Computed values

AlGa₄InP₆ in Pmm2 by WC (remark: doubtful) → electron effective mass 0.32 m_0
TaGe₂ in Pnma by DFT (r2SCAN) → volume 17 Å^3/atom; vs measured: TaGe2 (P6222): volume 15.79 Å³/atom (diffraction)
MoWPt4Si6 in Pm by DFT (r2SCAN) → volume 15 Å^3/atom
Al₄Co₂RhRu in I4/mmm by SevenNet-l3i5 (machine-learned potential) → volume 13 Å^3/atom
LuKTe₄ in P4/nbm by PET-OMat-S (machine-learned potential) → stiffness matrix element C44 9.00 GPa, VRH Poisson's ratio 0.260, isotropic aggregate VP 2.819 km s⁻¹, shear sound speed (polycrystalline) 1.606 km s⁻¹, θD from elastic constants 163.7 K
Ga₃Sb₂ in R3̄m by DFT (r2SCAN) → DOS near EF (about ±0.2 eV) 0.437 states/eV per atom
AuIr₃ in R3̄m by DFT-LDA (remark: doubtful: it includes the strain energy of another functional's geometry) → formation enthalpy 0.2 eV atom⁻¹
SiS₂ in C2 by DFT (r2SCAN) → calculated Eg^dir 3.535 eV
CsCl₃ in R3̄m by hybrid DFT (HSE06) (remark: doubtful) → hole effective mass (harmonic mean over directions) 2.361 m_0
Rb3K2LiAs2 in R-3m by DFT (r2SCAN) → stiffness matrix element C33 37.33 GPa, stiffness matrix element C44 3.71 GPa, VRH Poisson's ratio 0.291, isotropic aggregate VP 2.900 km s⁻¹, shear sound speed (polycrystalline) 1.575 km s⁻¹, θD from elastic constants 161.2 K
GaIr₂Fe₄Si in P4̄m2 by DFT (PBEsol) → net magnetization 1.2 Bohr magnetons per atom
CaTa₃N in Cmcm by DFT (r2SCAN) → DOS near EF (about ±0.2 eV) 0.527 states/eV per atom
Ta₃Si in I4̄ by optB88-vdW → DOS near EF (about ±0.4 eV) 0.672 states/eV per atom
Mn₂C in P6₃/mmc by hybrid DFT (HSE06) → DOS near EF (about ±0.2 eV) 0.379 states/eV per atom, VRH shear modulus G 259.1 GPa, Hill-averaged Young's modulus 629.7 GPa, stiffness matrix element C11 674.1 GPa, stiffness matrix element C12 206.7 GPa, stiffness matrix element C13 175.6 GPa
VSrF₆ in R3̄m, AFM, alternating (101̄1) planes by optB88-vdW → net magnetization 0.0 Bohr magnetons per atom
pyrochlore V₂Y₂O₇ by PBEsol+DMFT → largest long-lived d-shell local moment in the paramagnetic state 0.976 μB, max. instantaneous d moment 1.522 μB
NiCo₅Rh₄ in P6̄m2 by DFT (r2SCAN) → DOS near EF (about ±0.2 eV) 0.952 states/eV per atom, degree of spin polarisation around EF -19.03 %, maximum spin magnetic moment on a single atom 2.090 μB
Pb2RuTaO6 in P4/mmm, +1% biaxial strain in the (110) plane by DFT (PBEsol) → net magnetization 0.1 Bohr magnetons per atom
AlPdLa in Pnma, same cell size and shape as GdPdAl by DFT (r2SCAN) → calculated band gap Eg 0.0 eV
Mo₃TaSe₆Te₂ in Cm by MS-PBEl (remark: doubtful: it includes the strain energy of another functional's geometry) → formation enthalpy -0.5 eV atom⁻¹
PbAl₂MgO₆ in P3̄m1 by rev-vdW-DF2 → R(589 nm) 9.528 %, refractive index at a wavelength of 589 nm 1.841, extinction coefficient k at 589 nm 0.261, refractive index at a wavelength of 193 nm 2.036, extinction coefficient k at 193 nm 0.554
Ta₂Y₃N₅O₂ in I4/mmm by hybrid DFT (HSE06) → calculated Eg^dir 1.402 eV
Al₅AgCu₄ in P4/mmm, ε_[110] = -2.4%, uniaxial by r²SCAN+SOC → DOS near EF (about ±0.2 eV) 0.304 states/eV per atom
Pb₂HgCa₄ in R3̄m by DFT (PBEsol) → stiffness matrix element C44 22.53 GPa, VRH Poisson's ratio 0.223, isotropic aggregate VP 3.334 km s⁻¹, shear sound speed (polycrystalline) 1.991 km s⁻¹, θD from elastic constants 208.6 K